{"formula": "SrPb2NdGaTi3O12", "sg": "P1", "xc": "the Hubbard-I limit (on PBEsol, with multiplets scaled to measurement)", "f ion's valence in the Hubbard-I limit": 3, "energy to bring an electron from the filled bands into the f shell, in the Hubbard-I limit [eV]": 4.4}
{"formula": "CeGd3O6", "sg": "Ia-3, no. 206", "xc": "the Hubbard-I limit (on PBEsol, with multiplets scaled to measurement)", "f ion's valence in the Hubbard-I limit": 3, "energy to bring an electron from the filled bands into the f shell, in the Hubbard-I limit [eV]": 7.0}
{"formula": "Ce4Si3", "sg": "I-43d, no. 220", "xc": "the Hubbard-I limit (on PBEsol, with multiplets scaled to measurement)", "f ion's valence in the Hubbard-I limit": 3, "energy to bring an electron from the filled bands into the f shell, in the Hubbard-I limit [eV]": 4.0}
{"formula": "CsRbSmYS4", "sg": "Pmma, no. 51", "xc": "the Hubbard-I limit (on PBEsol, with multiplets scaled to measurement)", "f ion's valence in the Hubbard-I limit": 3, "energy to bring an electron from the filled bands into the f shell, in the Hubbard-I limit [eV]": 2.7}